Computed values

| Formula | Space group | System | Method | Remark | Computed widest gap near the Fermi level [eV] | Computed gap between filled and empty levels [eV] | experimental value |
|---|---|---|---|---|---|---|---|
| HgZn₃SeTe₃ | P3m1, trigonal | Sb-on-Te substitution (SbTe) (next to 1 Hg and 3 Zn), 1 in 12 | HSE06 | - | 0.641 | 0.000 | - |
| WO3 | P-421m | - | CAM-B3LYP | - | 5.460 | 5.460 | WO3 (phase not stated): band gap 2.6 eV (direct) |
| CuIn5S4Se4 | P-42m | neutral S-on-Se antisite, 28-atom cell | r²SCANh | - | 1.246 | 1.246 | CuIn5S4Se4 (phase not stated): band gap 1.3 eV (film, spray pyrolysis) |
| carborundum | P3m1, trigonal | Ru-on-Si substitution (RuSi) (site 5 of 5), 1 in 20 | HSE06 | - | 1.542 | 1.542 | undoped SiC (α (wurtzite), P63mc): band gap 3.3 eV (indirect) |
| pyrite-type magnesium dioxide | - | - | DD-PBE0 | - | 8.395 | 8.395 | MgO2 (Pa-3): optical gap 4.41 eV (nanostructure, UV-Vis absorption) |
| RbH3O2 | Cmc21 | - | GW (G₀W₀@HSE06) | - | 7.460 | 7.460 | - |
| Ba₂Zr₃O₈ | C2/m, monoclinic | neutral Ba vacancy (VBa), 26-atom cell | PBEsol | doubtful: the cell isn't fully relaxed | 3.536 | 0.060 | - |
| bowieite (dirhodium trisulfide) | - | P-on-S substitution (PS) (site 1 of 2), 1 in 24 | HSE06 | - | 0.805 | 0.000 | undoped Rh2S3 (Pbcn): band gap 0.8 eV (300 K, thermal activation) |
| Ga₂AlP₃ | Cm, monoclinic | neutral Al vacancy (VAl) (site 1 of 2), 36-atom cell | AM05 | doubtful: the moment doesn't fit the electron count, so bands are partly filled on this k-mesh | 1.315 | 0.000 | - |
| Al₄PAsSb₂ | R3m, rhombohedral | Zn-on-Al substitution (ZnAl) (next to 1 As and 3 P), 1 in 16 | PBEsol | - | 0.628 | 0.000 | - |
| Al₆AsSb₅ | Cm, monoclinic | P-on-Sb substitution (PSb) (site 4 of 5), 1 in 30 | HSE06 | - | 1.629 | 1.629 | - |
| SrPtH₄ | Immm, orthorhombic | - | HSE12s | - | 2.469 | 2.469 | - |